{"compound": "ScCuGa2", "space_group": "No. 63", "method": "PBEsol", "V/N [Å3/atom]": 15.6}
{"compound": "MgCd2Zn3S6", "space_group": "No. 156", "system": "+1% isotropic strain within the (11-20) plane", "method": "PET-OMAD-S+D3(BJ) (machine-learned potential)", "V/N [Å3/atom]": 21.1}
{"compound": "Ir2Co4PtGeSi4", "space_group": "No. 107", "method": "PBEsol", "V/N [Å3/atom]": 11.9}
{"compound": "ThSi2-type yttrium disilicide", "observed": "YSi2 (P6/mmm): volume = 17.53 Å³/atom (diffraction)", "method": "r²SCAN+D3(BJ)", "V/N [Å3/atom]": 18.8}
{"compound": "MoGe2", "space_group": "P6222", "observed": "MoGe2 (Pnma): volume = 15.65 Å³/atom (diffraction)", "method": "SCAN", "V/N [Å3/atom]": 14.9}
{"compound": "tin(IV) sulfide", "space_group": "No. 166", "method": "r²SCAN+D3(BJ)", "V/N [Å3/atom]": 23.2}
{"compound": "Pb3As2O8", "space_group": "No. 12", "observed": "Pb3As2O8 (P21/c): volume = 15.04 Å³/atom (diffraction)", "method": "r²SCAN+rVV10", "V/N [Å3/atom]": 14.7}
{"compound": "8H-ZnS", "space_group": "P63mc", "observed": "volume = 19.71 Å³/atom (8-layer polytype, diffraction)", "method": "PBEsol", "V/N [Å3/atom]": 19.2}
{"compound": "α-ThSi2-type LaSi2", "space_group": "I41/amd", "method": "r²SCAN", "V/N [Å3/atom]": 21.9}
{"compound": "Pt2GaSi", "space_group": "No. 11", "method": "r²SCAN", "V/N [Å3/atom]": 15.5}
{"compound": "Zn2Sn2SSeTe2", "space_group": "No. 160", "method": "PBEsol", "V/N [Å3/atom]": 23.6}
{"compound": "Lu2NBi", "space_group": "No. 129", "system": "under 8 GPa pressure", "method": "SOGGA", "V/N [Å3/atom]": 19.4}
{"compound": "Ac2HfN2O2", "space_group": "No. 139", "method": "r²SCAN", "V/N [Å3/atom]": 16.5}
{"compound": "Sn4S3Te", "space_group": "No. 38", "method": "LDA", "V/N [Å3/atom]": 24.8}
{"compound": "ZrIr2SiGe", "space_group": "No. 107", "system": "uniaxial [001] strain of -3%", "method": "PBEsol", "V/N [Å3/atom]": 15.7}
{"compound": "Cs2BaClI3", "space_group": "No. 71", "method": "r²SCAN", "V/N [Å3/atom]": 56.3}